Calculated properties

| Compound | Space group | Case | Functional | Remark | Result | expt. |
|---|---|---|---|---|---|---|
| HfMg3Sc6Ti2 | Cmmm | - | DFT-r2SCAN | - | volume 23 Å³ per atom | - |
| CuHfTi | I4mm | uniaxial strain ∥ [100]: -1.5% | DFT-r2SCAN | without LO-TO splitting | highest zone-center phonon 246 cm⁻¹ | - |
| B11 TiAg | P4/nmm | +2.4% uniaxial strain along [110], other dimensions held | DFT-HSE06 | without LO-TO splitting | highest zone-center phonon 310 cm⁻¹ | - |
| As2BIn2N | P3m1 | - | DFT-r2SCAN | - | volume 19 Å³ per atom | - |
| Al2AsGaP2 | I-4m2 | - | PET-OMAD-S (machine-learned potential) | - | shear modulus (Hill average) 40.43 GPa; Young's modulus (Hill average) 103.0 GPa; elastic constant C11 139.6 GPa; elastic constant C12 31.41 GPa; elastic constant C13 57.78 GPa; elastic constant C33 112.2 GPa | - |
| BeLi2Se4Sn | I-4 | - | DFT (LDA) | - | computed band gap 1.7 eV | - |
| ordered AlAs0.5Sb0.5 | P3m1 | - | DFT-HSE06 | - | computed band gap 1.0 eV | - |
| Ba2SrHf2O7 | I4/mmm | - | HISS+SOC | - | computed band gap 5.9 eV | - |
| Cl3CsRb2 | P-3m1 | - | DFT (LDA) | - | elastic constant C33 27.21 GPa; elastic constant C44 16.99 GPa; Poisson's ratio (Hill average) 0.314; longitudinal speed of sound in a polycrystal 3.182 km/s; transverse speed of sound in a polycrystal 1.658 km/s; elastic Debye temperature 170.1 K | - |
| F2Sr | P-62m | - | DFT-PBEsol | - | volume 14 Å³ per atom | F2Sr (Fm-3m): volume 15.54 Å³/atom (diffraction) |
| PdTa | P4/nmm | -3% biaxial strain parallel to (001) | HISS | - | density of states within about 0.2 eV of the Fermi level 0.314 states/eV per atom; energy relative to the unstrained cell 31.08 meV/atom; mean in-plane stress, positive in tension -9.900 GPa | - |
| half-Heusler PbPtZr | - | - | DFT-r2SCAN | - | elastic constant C44 63.72 GPa; Poisson's ratio (Hill average) 0.310; longitudinal speed of sound in a polycrystal 4.181 km/s; transverse speed of sound in a polycrystal 2.195 km/s; elastic Debye temperature 258.7 K | - |
| RhSbV | F-43m | P = 2.5 GPa | DFT-r2SCAN | without LO-TO splitting | highest zone-center phonon 222 cm⁻¹ | - |
| Al4P2AsSb | Amm2 | - | DFT-PBEsol | - | longitudinal speed of sound in a polycrystal 6.130 km/s; transverse speed of sound in a polycrystal 3.422 km/s; elastic Debye temperature 398.3 K | - |
| Ba2ScBiO6 | R-3 | -2% biaxial strain in the (0001) plane | DFT-PBEsol | doubtful: the cell's symmetry or starting geometry may have kept it from a lower structure | lowest optical phonon at the zone centre (negative if imaginary) -74.74 cm⁻¹ | - |
| ordered Ba0.25Ca0.75Se | P4/mmm | P = 2 GPa | DFT-PBEsol | - | volume 27 Å³ per atom | - |
| NbRuSi | P-6m2 | +1% biaxial strain parallel to (10-10) | PET-OMat-S (machine-learned potential) | - | volume 15 Å³ per atom | - |
| GaIn2P3 | P3m1 | - | DFT (LDA) | - | volume 23 Å³ per atom | - |
| AlGa2Te3 | C2/m | uniaxial strain ∥ [010]: -1.2% | PET-OMat-S+D3(BJ) (machine-learned potential) | - | lowest optical phonon at the zone centre (negative if imaginary) 37.53 cm⁻¹ | - |
| B2GaP3 | P3m1 | -1.6% biaxial strain parallel to (0001) | DFT-HSE06 | - | energy relative to the unstrained cell 7.337 meV/atom; mean in-plane stress, positive in tension -5.114 GPa | - |
| La2O5Se | Aem2 | P = 2 GPa | r²SCAN+D3(BJ)-ATM | - | mean electronic relative permittivity 3.785; long-wavelength refractive index (mean over directions) 1.946 | - |
| Br2ILi | R-3m | - | DFT (LDA) | - | volume 29 Å³ per atom | - |
| Ca4ClIN2 | P-6m2 | - | DFT-HSE06 | - | lowest optical phonon at the zone centre (negative if imaginary) 59.82 cm⁻¹ | - |
| BiCsN | C2/m | -1% biaxial strain parallel to (010) | DFT-r2SCAN | - | longest distance from Cs to its first shell of neighbours 3.255 Å; strain normal to the (010) plane 0.809 % | - |
| C6CdCs2FeN6 | Fm-3m | - | DFT-PBEsol | - | lowest optical phonon at the zone centre (negative if imaginary) -66.17 cm⁻¹ | - |
| ordered Cd0.2Hg0.8Te | I-4 | - | DFT-PBEsol | without LO-TO splitting | highest zone-center phonon 148 cm⁻¹ | Cd0.2Hg0.8Te (alloy, F-43m): highest zone-centre phonon 152 cm⁻¹ (film, 300 K, far-infrared reflectivity) |
| CaCdSn | P63mc | - | WC | - | formation energy -0.6 eV per atom | - |
| Cd3Hg2Se3Te2 | Cm | - | Stillinger-Weber (force field) | - | shear modulus (Hill average) 21.78 GPa; Young's modulus (Hill average) 56.78 GPa; highest zone-centre vibration of the computed cell 245.7 cm⁻¹; Poisson's ratio (Hill average) 0.303; longitudinal speed of sound in a polycrystal 3.373 km/s; transverse speed of sound in a polycrystal 1.792 km/s | - |
| Ge2LaMnPd | I-4m2 | - | DFT-PBEsol | without LO-TO splitting | highest zone-center phonon 233 cm⁻¹ | - |
| O4SnZr | I-4m2 | +1.6% biaxial strain parallel to (001) | DFT-r2SCAN | without LO-TO splitting | highest zone-center phonon 672 cm⁻¹ | - |
| Nb5Ti | Cmmm | P = 2.5 GPa | SevenNet-l3i5 (machine-learned potential) | - | volume 18 Å³ per atom | - |
| RhCuTe4 | P2/m | -0.8% uniaxial strain along [100] | SevenNet-l3i5 (machine-learned potential) | - | volume 25 Å³ per atom | - |